## Ni₂TiZrGe₂(11-20) slab (#160), 8.1 Å film
r2SCAN results
remark: doubtful: the gap is so narrow that the bands may be crossed or inverted
calculated smallest valence-to-conduction band gap at the same k-point: 0.209 eV

## Cd₂MgSSe₂(100) slab (#36), 18.9 Å film
HSE06 results
calculated smallest valence-to-conduction band gap at the same k-point: 2.698 eV

## B4PAs2Sb (R3m), (11-20) surface, 8.5 Å film
HISS+SOC results
remark: doubtful
calculated smallest valence-to-conduction band gap at the same k-point: 1.652 eV

## GeO₂(010) slab (#9), 13.4 Å film
HSE06 results
remark: doubtful: the cells may differ in a second way, such as a distortion that only some of them made, so their differences needn't come from the stated change
calculated smallest valence-to-conduction band gap at the same k-point: 4.218 eV
measured: bulk GeO2 (rutile, P42/mnm): band gap 4.68 eV (10 K, optical absorption)

## Hg₂SnCdSe₄ (#31)
r2SCAN+SOC results
calculated smallest valence-to-conduction band gap at the same k-point: 1.085 eV

## La₂PAs(11-20) slab (#166), 8.5 Å film
vdW-DF-C09 results
calculated smallest valence-to-conduction band gap at the same k-point: 0.355 eV

## Mg₂K₂Si₂O₇(10-10) slab (#162), 4.4 Å film
SOGGA results
calculated smallest valence-to-conduction band gap at the same k-point: 3.167 eV

## In₂Ca₂S₅ (#164), two-dimensional crystal, 2 layers
rVV10 results
calculated smallest valence-to-conduction band gap at the same k-point: 0.566 eV

## Si7C (I-42m), (100) surface, 12.9 Å film
HISS results
calculated smallest valence-to-conduction band gap at the same k-point: 0.617 eV

## Al₆AsSb₅(100) slab (#5), 12.9 Å film
mBEEF results
calculated smallest valence-to-conduction band gap at the same k-point: 1.121 eV

## In5P3As2 (C2), (100) surface, 9.4 Å film
PBEsol results
calculated smallest valence-to-conduction band gap at the same k-point: 0.920 eV
measured: In5P3As2 (alloy, F-43m): band gap 0.93 eV (film, 4 K, photoluminescence)

## InAl2B2As5 (R3m), (11-20) surface, 5.7 Å film
BEEF-vdW results
calculated smallest valence-to-conduction band gap at the same k-point: 0.519 eV

## SnGeSi(010) slab (#74), 8.4 Å film, hydrogen-capped
PBEsol results
calculated smallest valence-to-conduction band gap at the same k-point: 0.234 eV

## ScRbO₂(110) slab (#122), 6.3 Å film
HSE06 results
calculated smallest valence-to-conduction band gap at the same k-point: 3.816 eV

## MgBa₂O₃(001) slab (#15), 6.2 Å film
HSE06 results
calculated smallest valence-to-conduction band gap at the same k-point: 3.635 eV

## InSbS₃ (#12)
HSE06+D3 results
calculated smallest valence-to-conduction band gap at the same k-point: 1.956 eV
orientationally averaged effective hole mass (harmonic average): 0.796 m_e

## ZrPbF₆ (#67)
sX-LDA results
calculated smallest valence-to-conduction band gap at the same k-point: 6.419 eV

## Pd₂SeS₃ (#7), two-dimensional crystal, 3 layers
HISS results
calculated smallest valence-to-conduction band gap at the same k-point: 2.185 eV

## NbScO₄ (#12)
HSE06 results
calculated smallest valence-to-conduction band gap at the same k-point: 5.407 eV
measured: NbScO4 (monoclinic wolframite-type, P2/c): band gap 4.8 eV (powder, UV-vis diffuse reflectance)

## CaHSBr (#186)
HSE06 results
calculated smallest valence-to-conduction band gap at the same k-point: 5.358 eV

## SrHOBr(11-20) slab (#186), 8.3 Å film
HISS results
calculated smallest valence-to-conduction band gap at the same k-point: 6.010 eV

## PtFeTi₂Sb₂(110) slab (#122), 6.4 Å film
PBEsol results
remark: doubtful: the gap is so narrow that the bands may be crossed or inverted
calculated smallest valence-to-conduction band gap at the same k-point: 0.132 eV

## AlGaPSb (#8)
mBEEF results
calculated smallest valence-to-conduction band gap at the same k-point: 0.727 eV

## MoLu₂O₆ (#121)
HISS results
calculated smallest valence-to-conduction band gap at the same k-point: 5.955 eV